DFT results

GaIn5N6 (P3m1) by GGA-PBEsol => calculated E_gap 0.00 eV
BaZrO2Cl2 (P4mm) by GGA-PBE => CBM effective mass 0.74 mₑ
AlSbO3 (Pm-3m) by GGA-PBE => volume 10.6 Å^3/atom
Sr2SnTiO6 (Fm-3m), under uniaxial strain of +1.2% in the [110] direction by rigid-ion Morse (force field) => strain energy 1.350 meV per atom, uniaxial normal stress (compression negative) 2.818 GPa
SnHf3O8 (P3m1), +1.5% biaxial strain in the (0001) plane by CHGNet 0.3.0+D3(BJ) (machine-learned potential) => strain energy 2.475 meV per atom, mean in-plane stress (negative in compression) 0.844 GPa
sodium acid fluoride (R-3m) by GGA-PBEsol => lowest optical phonon frequency at Γ (imaginary shown as negative) 152.5 1/cm, relative permittivity ε_r (electronic contribution, averaged over directions) 1.726
AlB5P6 (Cm) by GFN1-xTB (tight binding) => CBM effective mass 0.17 mₑ
InSb (F-43m), on the lattice of GaSb by DFT-LDA => calculated E_g^dir 0.890 eV [expt.: unstrained InSb (zinc blende, F-43m): band gap 0.24 eV]
LiAuCuAl (F-43m) by SCAN => density of states within about 0.2 eV of the Fermi energy 0.248 states/eV per atom, average v_F 12.34 10⁵ m/s
L12 AuCu3 (Pm-3m) by CHGNet 0.3.0 (machine-learned potential) (remark: without LO-TO splitting) => top zone-centre optical mode 178 1/cm
CsVAs2Te7 (C2) by GGA-PBE => heat of formation -0.17 eV/atom
PbTi2SnO6 (P4/mmm) by SevenNet-l3i5 (machine-learned potential) (remark: without LO-TO splitting) => top zone-centre optical mode 679 1/cm